First-principles data

| formula | space group | case | theory | result | experimental value |
|---|---|---|---|---|---|
| CuV2O6 | P-1 | -2.4% equibiaxial strain in (001) | r²SCAN | maximum atom-resolved spin moment 0.662 μB; strain energy 3.445 meV atom⁻¹; average in-plane stress (σxx + σyy)/2 (tensile > 0) -2.025 GPa | unstrained CuV2O6 (triclinic, P-1): ordered moment = 0.72 μB (for Cu, 0 K, powder neutron diffraction with NMR extrapolation) |
| wolframite-type NiMoO4 | - | -1% equibiaxial strain in (001) | HSE06 | maximum atom-resolved spin moment 1.725 μB; strain energy 2.116 meV atom⁻¹; average in-plane stress (σxx + σyy)/2 (tensile > 0) -2.928 GPa | unstrained NiMoO4 (C2/m): ordered moment = 1.45 μB (for Ni, 1.5 K, neutron powder diffraction) |
| FeGe2F6 | P-1 | -3% equibiaxial strain in (001) | optPBE-vdW | maximum atom-resolved spin moment 3.646 μB | - |
| ilmenite NiTiO3 | R-3 | at 8 GPa | r2SCANh | maximum atom-resolved spin moment 1.685 μB | NiTiO3 (R-3) at ambient pressure: ordered moment = 2.3 μB (for Ni, neutron diffraction) |